First-principles data

1. MgCdZnO3 (Cm), neutral Mg-on-Zn antisite, under +1% of biaxial strain in the (11-20) plane, 24-atom cell, from the pure elements: DFT-PBEsol defect formation energy -2.84 eV
2. Li₂CuO₂ (C2/m), gold on the copper site (Au_Cu), substitution level 1/5: DFT-PBEsol lattice constant a 4.729 Å, lattice constant b 9.202 Å, lattice constant c 2.950 Å, mean distance from the doped site to its 4 nearest neighbours 2.015 Å, change in volume per atom 3.027 %
3. wurtzite CdS: PET-OMAD-S (machine-learned potential) volume 24.8 Å³/atom; vs observed: volume 25.12 Å³/atom (diffraction)
4. WSeTe (Pm), two-dimensional crystal, 1-layer: PBE+D3(BJ) calculated band gap 1.28 eV
5. Na2ZnGeO4 (C2/m): DFT-PBE shear modulus (Hill average) 61.86 GPa, Young's modulus (Hill average) 156.3 GPa, Poisson's ratio (Hill average) 0.263, longitudinal speed of sound in a polycrystal 6.354 km/s, transverse speed of sound in a polycrystal 3.604 km/s
6. ordered Ta₀.₅Nb₀.₅As₀.₅P₀.₅ (Imm2), (010) facet, 5.1 Å thick: DFT-PBEsol density of states within about 0.2 eV of the Fermi level 0.960 states/eV per atom
7. CsKH2F4 (I422), (100) surface, 5.9 Å film: DFT-PBEsol (remark: doubtful: the cells may differ in a second way, such as a distortion that only some of them made, so their differences needn't come from the stated change) shortest distance between two atoms 1.094 Å
8. TiCoNiSi₆ (P3m1), ruthenium on the cobalt site (Ru_Co), substitution level 1/4: RPBE density of states within about 0.4 eV of the Fermi level 0.330 states/eV per atom